First-principles data

crystal, symmetry, case, functional, result, lab value
ZnMn4Fe2O7, C2/m, -, r2SCAN+U, highest magnetic moment on any atom 4.20 Bohr magnetons; magnetic energy difference ΔE = E_other − E_FM (lowest-energy other order) -56 meV per magnetic atom, -
Fe₂GaMoO₆, R3, -, HSE06, E_f -1.75 eV/atom, -
Tl₂AgGaF₆, I4/m, -, HSE06, computed band gap 4.63 eV, -
LiHfPdGa, F-43m, -, HSE06, E_f -0.69 eV/atom, -
Ba₃In₂O₅I₂, I4/mmm, -, PBE, density 5.63 g/cc; energy relative to competing phases 25 meV per atom; atomisation energy per atom 4.38 eV/atom, -
RbGeH3, R3m, -, HSE06, computed band gap 2.72 eV, -
BaSrScNbO6, F-43m, -, HSE06, computed direct gap E_g^dir 4.30 eV; density 5.64 g/cc; energy relative to competing phases 14 meV per atom, -
La₂AgRuO₆, Pnnm, -, r²SCAN, highest magnetic moment on any atom 1.57 Bohr magnetons; saturation magnetic polarisation J_s 0.00 T; magnetic energy difference ΔE = E_other − E_FM (lowest-energy other order) -3.3 meV per magnetic atom, -
KAgCrO4, P1, no spin, r2SCAN+U, E_f -1.58 eV/atom, -
CrFeCoSi, F-43m, -, PBE, magnetization M 0.75 μ_B/atom, "CrFeCoSi (alloy, Fm-3m): saturation moment per atom = 0.705 μB (saturation magnetization)"
Cs₂AgAuCl₆, P4/mmm, -, r2SCAN+rVV10, density 4.67 g/cc; energy relative to competing phases 18 meV per atom; atomisation energy per atom 3.01 eV/atom; total DOS at the Fermi energy 0.13 per eV per atom, -
Cr₄Si₃F₂₄, R-3, -, r2SCAN+U, density 3.56 g/cc; energy relative to competing phases 67 meV per atom, -
cubic Rb2GeF6, Fm-3m, -, r²SCAN, computed band gap 7.34 eV, -
LuCuS2, R-3m, -, HSE06 with spin-orbit coupling, HSE06 direct–fundamental gap difference including SOC 0.60 eV; decrease in the HSE06 bandgap on including SOC 0.01 eV, -
lithium metagermanate, Aem2, -, PBE, magnetization M 0.00 μ_B/atom, -
KCuSe, I4/m, -, r²SCAN, atomic volume 25.0 Å^3/atom, KCuSe (P63/mmc): volume = 24.06 Å³/atom (diffraction)
Sr2MgWO6, I4/m, -, HSE06, computed direct gap E_g^dir 4.51 eV, "optical gap = 3.6 eV (onset of absorption, approximate)"
La2NiMnO6, Fm-3m, -, PBE, atomic volume 11.6 Å^3/atom, -
NaCaAs, F-43m, -, HSE06, computed direct gap E_g^dir 2.34 eV; density 2.75 g/cc, -
BaCoO₂, P3₁21, -, PBE, density 5.69 g/cc; energy relative to competing phases 104 meV per atom; atomisation energy per atom 4.97 eV/atom, -
CuFe₄S₄, Pmm2, -, HSE06, computed band gap 0.52 eV, -
Li2SrGeS4, I-42m, -, PBE, density 2.94 g/cc; energy relative to competing phases -27 meV per atom; atomisation energy per atom 3.86 eV/atom, "density = 3.027 g/cm³ (tetragonal, calculated from X-ray cell)"
KAl(SO4)2, P-3m1, -, HSE06, computed band gap 7.81 eV, -
Li₂SiTeO₆, R3, -, r²SCAN, density 5.02 g/cc; energy relative to competing phases 112 meV per atom; atomisation energy per atom 4.68 eV/atom, -
NaV₂SiO₆, Cc, -, r2SCAN+U, magnetization M 0.30 μ_B/atom, -
Rb2CrP2, C2/m, -, r2SCAN+rVV10, "noncollinear (NCL) energy gain ΔE vs. the lowest collinear (CL) state 0.0 meV per magnetic atom; stabilisation energy of non-collinear magnetic order at fixed crystal structure 0.0 meV per magnetic atom; E(lowest coplanar or collinear) − E(noncoplanar) 0.0 meV per magnetic atom; energy gain ΔE of the lowest spin order identified, collinear or noncollinear, vs. the candidate's own order 0.0 meV per magnetic atom; resultant moment per magnetic site with spin orientations relaxed 0.00 Bohr magnetons; magnetisation with non-collinear order allowed 0.00 T", -
RbTl₂I₃, Fmmm, -, PBE, magnetization M 0.00 μ_B/atom, -
Cs8Co2S5Br3, Cm, -, r2SCAN+rVV10, density 3.92 g/cc; energy relative to competing phases 75 meV per atom; atomisation energy per atom 3.34 eV/atom, -
Zr₄FeNi, I422, -, r²SCAN, bulk elastic modulus 104 GPa, -
SrAg₃O₄, Pm-3n, -, r2SCANh, density 7.15 g/cc, -
ThNi, Pnma, -, r²SCAN, magnetization M 0.00 μ_B/atom, -
KLiP₂O₆, C2, "gap: HSE06, wavelength: 589, thickness: 500", r2SCAN with independent particles and HSE06's gap, spread of the absorption onset energy E_onset between polarisations 0.81 eV; α at λ = 589 nm 0.00 per μm; electronic contribution to the relative permittivity at the independent-particle level 2.33; Abbe number V_d 83.2, -